Compound; Space group; Case; Theory; Remark; Result; observed
Ta2LiKO6; R32; -; PBEsol; -; "a 5.490 angstrom; lattice parameter c 13.74 angstrom; crystallographic density Dx 6.999 g/cm³; average nearest-neighbor distance 2.071 angstrom; d_min(Ta–first shell) 1.972 angstrom; maximum first-shell Ta–neighbour separation r_max 1.998 angstrom"; -
Ti4LaCa2NaO12; P-42m; biaxially strained by +0.8% in the (100) plane; MACE-MPA-0 (machine-learned potential); -; V/N 11.8 Å³ per atom; -
ReTaS2Te2; P-6m2; -; PBE; doubtful: it includes the strain energy of another functional's geometry; enthalpy of formation -0.19 eV atom⁻¹; -
V2GdLaO6; P4/mmm; -; r2SCAN; "not the ground state; doubtful"; "N(E) within ~0.2 eV of EF 0.641 states/eV per atom; spin polarization around the Fermi energy 33.82 %"; -
Heusler Co2MnSi; Fm-3m; -; RPBE; -; "N(E) within ~0.2 eV of EF 0.312 states/eV per atom; average Fermi velocity 5.052 10⁵ m/s; spin polarization around the Fermi energy 99.93 %; largest single-site spin moment (m_max) 2.923 μ_B"; ordered moment 3.57 μB (Heusler, for Mn)
PdHfSi; Pnma; -; PBE; -; maximum first-shell Pd–neighbour separation r_max 3.132 angstrom; -
Pd2GeSi; Pmn21; +1.5% biaxial strain in the (001) plane, other dimensions held; r2SCAN; -; "N(E) within ~0.2 eV of EF 0.237 states/eV per atom; strain energy per atom 6.426 meV atom⁻¹; average in-plane stress (tensile positive) 4.429 GPa"; -
In3ScN4; Cm; -; PBE; -; enthalpy of formation -0.49 eV atom⁻¹; -
SiH; P-3m1; -; rev-vdW-DF2; -; lowest Γ-point phonon frequency excluding acoustic modes (imaginary reported as negative) 384.2 1/cm; -
W2SnCdO8; P2; -; HSE06@PBE; -; calculated bandgap energy 2.59 eV; -
YFeO3; P63/mmc; +3% biaxial strain in the (0001) plane; r2SCAN; not the ground state; out-of-plane strain ε⊥ for the (0001) orientation -3.642 %; -
B3 beryllium monosulfide; -; -1.5% uniaxial deformation along [001]; LDA; -; "strain energy per atom 1.343 meV atom⁻¹; stress along the uniaxial loading direction (positive for tension) -1.883 GPa"; -
murdochite-type Ni6MnO8; Fm-3m; -; PBE; not the ground state; magnetic moment 0.92 μB per atom; -
SnCSiO6; P2; -; LDA; -; average of the 4 shortest interatomic distances from the C site 1.372 angstrom; -
TiCu4S4; I-42m; -; PBEsol; -; reciprocal of the direction-averaged inverse hole effective mass 1.406 m_e; -
MoTiCa2O6; P4/mmm; -; PBEsol; -; calculated bandgap energy 0.00 eV; -
SnGaAlCd3O8; Cm; biaxially strained by +1% in the (010) plane; PBE; -; "maximum first-shell Al–neighbour separation r_max 1.944 angstrom; out-of-plane strain ε⊥ for the (010) orientation -1.042 %"; -
TlAuS2; P3m1; -; HSE06; -; calculated bandgap energy 0.00 eV; -
HfGeSiO6; P2; -; PBEsol; -; "crystallographic density Dx 3.844 g/cm³; average nearest-neighbor distance 1.695 angstrom; a 5.328 angstrom; b-axis length 6.098 angstrom; lattice parameter c 5.616 angstrom; cell angle beta (conventional cell) 117.3 degrees"; -
chalcopyrite zinc germanium diphosphide; -; -; PBE; doubtful; effective mass of electrons 0.22 m_e; -
Bi2AgS3Br; P21/m; -1.2% uniaxial deformation along [100]; PBEsol; -; calculated minimum direct band gap 1.240 eV; -
Mo3ReS8; P-6m2; at 2 GPa; r2SCAN+rVV10; -; N(E) within ~0.4 eV of EF 0.237 states/eV per atom; -
low cristobalite (silicon(IV) oxide); -; -; PBEsol+D3(BJ); -; V/N 13.5 Å³ per atom; volume 14.36 Å³/atom (301 K, diffraction)
Ni3PtRu3Ge4; P3m1; biaxially strained by -1.5% in the (0001) plane; r2SCAN; -; N(E) within ~0.4 eV of EF 0.664 states/eV per atom; -